1. trigonal MgHgZnSe3 (P3m1): r2SCAN+D4 mean atomic volume 25.8 Å3/atom
2. monoclinic LaYSc2Au4Al4 (C2/m): HSE06 hybrid DFT mean atomic volume 20.7 Å3/atom
3. orthorhombic W2NbIr (Ama2): r2SCAN meta-GGA mean atomic volume 16.0 Å3/atom
4. tetragonal Ba2SbBr (P4/mmm): r2SCAN meta-GGA mean atomic volume 42.0 Å3/atom
5. Bi2O2Se (I4/mmm), +0.5% uniaxial strain along [100]: DFT (PBEsol) mean atomic volume 18.3 Å3/atom [experiment: unstrained Bi2O2Se (I4/mmm): volume 18.49 Å³/atom (diffraction)]
6. CsCl-type cobalt aluminide: DFT (PBEsol) mean atomic volume 11.2 Å3/atom
7. cubic magnesium fluorosilicate (MgSiF6) (Fm-3m): SCAN+rVV10 mean atomic volume 12.0 Å3/atom
8. cubic PtPd6Au (Fm-3m): GAM mean atomic volume 16.3 Å3/atom
9. TaIr2Cu (I4/mmm), -1.6% biaxial strain in the (001) plane: PET-MAD-S 1.6 (machine-learned potential) mean atomic volume 14.5 Å3/atom
10. tetragonal Cs2CuAuCl6 (I4/mmm): MACE-MPA-0 (machine-learned potential) mean atomic volume 30.5 Å3/atom
11. rhombohedral MgAl2TiO6 (R3), -2.4% strain applied along the [0001] axis: rigid-ion Morse (force field) mean atomic volume 9.3 Å3/atom
12. tetragonal NaRbK2OI2 (I4mm): PET-MAD-S 1.6 (machine-learned potential) mean atomic volume 34.2 Å3/atom